Calculated properties

Within PET-OMat-S (machine-learned potential), Hf₂Pd₃Si₄ (space group P3̄m1, no. 164) is found to have an atomic volume of 18.1 Å³ per atom.
Within DFT (LDA), Ga2Al4N3As3 (space group P3m1) (-1.6% uniaxial strain along [1-100]) is found to have an average DOS within approximately ±0.4 eV of the Fermi level of 0.114 states/eV per atom.
ordered In₀.₄Ga₀.₆P (space group Cm, no. 8) (uniaxially strained by -2.4% along [010]) was studied in GFN1-xTB (tight binding), where its energy relative to the unstrained structure equals 4.151 meV/atom and its uniaxial stress σ (positive in tension) equals -2.371 GPa.
SrZn2O3 (space group Immm) was studied in DFT-PBEsol (remark: without LO-TO splitting), where its highest phonon wavenumber at q = 0 (without LO–TO splitting) equals 580 cm⁻¹.
Within PET-OMat-S (machine-learned potential), CoNi₃Cu₂ (space group P3m1, no. 156) is found to have an isotropic shear modulus μ (Hill approximation) of 79.14 GPa, a VRH Young's modulus of 207.1 GPa, a second-order elastic constant C11 of 319.3 GPa, a second-order elastic constant C12 of 125.5 GPa, a second-order elastic constant C13 of 101.0 GPa and a second-order elastic constant C33 of 329.7 GPa.
Fe₇Co₂Al₃ (space group C2/m, no. 12) was studied in DFT (LDA), where its average DOS within approximately ±0.4 eV of the Fermi level equals 0.987 states/eV per atom, its spin polarisation near the Fermi level equals -0.59 % and its largest atomic spin magnetic moment equals 2.334 μ_B.
P₄SO₆ (space group P2₁/c, no. 14) (at 3 GPa) was studied in PET-OMat-S+D3(BJ) (machine-learned potential), where its atomic volume equals 13.7 Å³ per atom.
Sr₅Pt₄ (space group C2/m, no. 12) was studied in DFT-r2SCAN, where its average DOS within approximately ±0.2 eV of the Fermi level equals 0.354 states/eV per atom.
UPd₂Sn₃ (space group P6/mmm, no. 191) was studied in PET-OMat-S (machine-learned potential) (remark: not the ground state), where its ΔE_f equals -0.14 eV/atom.
LiNi₅ (space group Cmmm, no. 65) was studied in MS0 (remark: doubtful: it includes the strain energy of another functional's geometry), where its ΔE relative to P6̄2m equals -36.93 meV/atom.
Within DFT-PBEsol, hcp Co (+−+− spin arrangement) is found to have a magnetization M of 0.00 Bohr magnetons per atom. As measured, Co (P63/mmc) has a saturation moment per atom of 1.74 μB.
Within DFT-r2SCAN, D019 WIr3 (space group P63/mmc) (+0.8% biaxial strain in the (11-20) plane) is found to have a c-axis lattice parameter of 4.440 Å, a mass per unit volume of 21.50 g/cm³, a mean nearest-neighbor separation of 2.731 Å, a shortest W nearest-neighbour distance of 2.733 Å, a maximum distance from W to its first-shell neighbors of 2.775 Å and a strain along the (112̄0) plane normal of -0.511 %. As measured, unstrained WIr3 (P63/mmc) has a = 5.496, c = 4.39 Å (diffraction).
antiperovskite FeCo₃N (uniaxially strained by -1.2% along [110]) was studied in r2SCAN+SOC, where its magnetization M equals 1.58 Bohr magnetons per atom.
Within HSE06+D3(BJ), VTi₂S₂Se₄ (space group P3m1, no. 156) (at the lattice parameters of TaTi₂S₂Se₄) is found to have an average DOS within approximately ±0.2 eV of the Fermi level of 0.068 states/eV per atom, a spin polarisation near the Fermi level of 39.97 % and a largest atomic spin magnetic moment of 1.320 μ_B.
Ti₄Co₃IrSb₄ (space group P4̄3m, no. 215) was studied in DFT-HSE06, where its mass per unit volume equals 8.505 g/cm³, its mean nearest-neighbor separation equals 2.537 Å, its lattice constant a equals 5.892 Å and its ⟨d_NN⟩ (Sb site, 10-fold coordination) equals 2.788 Å.
Cd4Mg3S2Se5 (space group R3m) (+1.2% biaxial strain in the (11-20) plane) was studied in DFT-r2SCAN, where its atomic volume equals 21.5 Å³ per atom.
Within DFT-HSE06, Ca3SnF2 (space group Cmcm) (at 0.5 GPa) is found to have a calculated lowest direct band-gap energy E_dir of 1.493 eV.
Within HSE03, CrRuPd₆ (space group P4/mmm, no. 123) is found to have a calculated E_gap of 0.00 eV.
Within MACE-MPA-0 (machine-learned potential), Sr4Ni3AuIn4 (space group Pm) is found to have a ΔE_f of -0.35 eV/atom.
Within HSE06+D3(BJ), ordered AlTe₀.₅Se₀.₂₅S₀.₂₅ (space group R3m, no. 160) is found to have a ΔE_f of -0.59 eV/atom.
BaTa7O9 (space group P4/mmm) was studied in rSCAN (remark: doubtful: it includes the strain energy of another functional's geometry), where its ΔE_f equals -2.54 eV/atom.
Within DFT-r2SCAN, Mg₆STeSe₄ (space group C2/m, no. 12) is found to have a ΔE_f of -1.39 eV/atom.
ZrV₂ (space group P6/mmm, no. 191) was studied in DFT-PBEsol (remark: doubtful), where its Fermi velocity averaged over the Fermi surface equals 2.505 10⁵ m/s.
C₁₇H₂₂O₅S (space group P1, no. 1) was studied in HSE06+D3(BJ), where its calculated E_gap equals 4.49 eV.